DFT results

With PW91, we obtain for Ni2Co2RuSi10 (I4mm) a calculated band gap of 0.00 eV.
With GW (G0W0 from LDA), we obtain for tetragonal ZrO2 a calculated band gap of 5.75 eV. Experimentally, ZrO2 (P42/nmc) has a band gap of 5.8 eV (tetragonal).
With DFT-LDA, we obtain for Ti2Mo2S3Se5 (P3m1) a calculated band gap of 0.00 eV.
Calculations on 3C-AlN (+1.5% uniaxial strain along [111], other dimensions held) with PBE+D4 yield a calculated band gap of 3.26 eV. Measurements on unstrained AlN (zinc blende, F-43m) find a band gap of 5.34 eV (indirect).
Calculations on defect chalcopyrite HgGa2S4 (I-4) with SCAN yield a calculated band gap of 2.09 eV. When HgGa2S4 (I-4) is measured, the band gap is 2.84 eV.
Calculations on ordered Cd0.5Zn0.5S0.5Se0.5 (R3m) with LAK yield a calculated band gap of 1.94 eV. When Cd0.5Zn0.5S0.5Se0.5 (wurtzite, P63mc) is measured, the band gap is 2.45 eV (film, 300 K, optical transmission).
With GW (G0W0 from PBE), we obtain for 2H-GaS a calculated band gap of 2.33 eV. Experimentally, it has a band gap of 2.4 eV (approximate).
Calculations on Li2ClF (P4/mmm) with PBE0@PBE yield a calculated band gap of 8.68 eV.